Simulation summary

According to DFT (r2SCAN), La4Ga2Sn5 (space group No. 12) has a volume of 30 Å³ per atom.
According to DFT (r2SCAN), SmCuSn (space group No. 194) has a ratio of the second-greatest to the greatest of the three principal plasma energies of 1, a share of sunlight that a flat surface absorbs of 49 %, a transmittance of daylight through a film 10 nm thick of 41 %, a plasmonic quality −ε1/ε2 at 250 nm of 0.219, a reflectance at 250 nm of 48 % and a contrast of the reflectance between polarisations at 250 nm of 9 points.
At the Boltzmann equation in r²SCAN+U level, Ni3Mo2O8(TeO3) (space group No. 12) (remark: without scattering by spins) shows a ratio of the best direction's lattice thermal conductivity to the worst's at 300 K by the Boltzmann equation in r2SCAN+U of 1.44, a lattice thermal conductivity in its worst direction at 300 K by the Boltzmann equation in r2SCAN+U of 3.86 W/(m K) and a mean lattice thermal conductivity in r2SCAN+U at 300 K of 4.77 W/(m K).
According to Meep, on r²SCAN, Heusler Co2FeGa has a wire-grid extinction ratio at 365 nm of 26.9 dB and a wire-grid transmittance at 365 nm of 67 %.
According to r²SCAN+U, scheelite LiYF4 (spin polarization neglected) has a density of 4.00 g/cm³. When LiYF4 (scheelite, I41/a) is measured, the density is 3.99 g/cm³ (300 K).
According to r²SCAN+rVV10, ZnInAsSe (space group No. 160) has a lattice thermal conductivity in its best direction at 300 K by the Boltzmann equation in r2SCAN of 10.63 W/(m K).
According to hybrid DFT (HSE06), Li2BaGeSe4 (space group No. 121) has a calculated least direct gap of 2.30 eV, a calculated band gap with spin-orbit coupling of 2.28 eV, a density of 4.34 g/cm³ and an energy above competing phases of -22 meV/atom. As measured, it has a band gap of 2.4 eV (tetragonal), a band gap of 2.4 eV (powder) and a density of 4.431 g/cm³ (tetragonal, calculated from X-ray cell).
According to r²SCAN+rVV10, Sb2Br9 (space group No. 164) has a density of 3.62 g/cm³, an energy above competing phases of 125 meV/atom, a cohesive energy of 2.08 eV/atom and a states at Fermi level of 0.27 per eV per atom.
At the DFT (r2SCAN) level, the (110) surface of Hf3ZrO (space group Cm) shows a surface energy of 2.1 J/m².
At the DFT (r2SCAN) level, CuAu-I ordered InGaAs2 (space group No. 115) shows a calculated least direct gap of 0.30 eV. Measurements on Ga0.5In0.5As (alloy, F-43m) find a band gap of 0.75 eV.
At the r²SCAN, for the best-conducting or the mean polarisation level, Ti2TaAlC2 (space group No. 194) (remark: above a zero of ε1 at 0.80 eV that is too damped to count) shows an energy of the lowest plasmon for the best-conducting or the mean polarisation of 18.35 eV.
According to DFT (r2SCAN), Sc7C2Cl10 (space group No. 12) has a density of 2.97 g/cm³, an energy above competing phases of 4 meV/atom, a cohesive energy of 5.03 eV/atom and a states at Fermi level of 0.23 per eV per atom.
At the DFT (r2SCAN) level, MgCdSn2As4 (space group No. 82) shows a shear modulus of 25 GPa and a Young's modulus of 66 GPa.
At the Boltzmann equation in r²SCAN+U level, Li4Fe(P3O9)2·4H2O (space group No. 2) shows a share of the lattice thermal conductivity that is tunnelling between modes at 300 K by the Boltzmann equation in r2SCAN+U of 30.47 % and a mean width of the phonons, as a share of their frequency, in r2SCAN+U at 300 K of 4.9 %.
At the r²SCAN+rVV10 level, Ag2CdSnSeS3 (space group Pc) shows a net moment of 0.0 μB per atom.
At the DFT (r2SCAN) level, TlCuMnS2 (space group No. 119) shows a net moment of 0.0 μB per atom.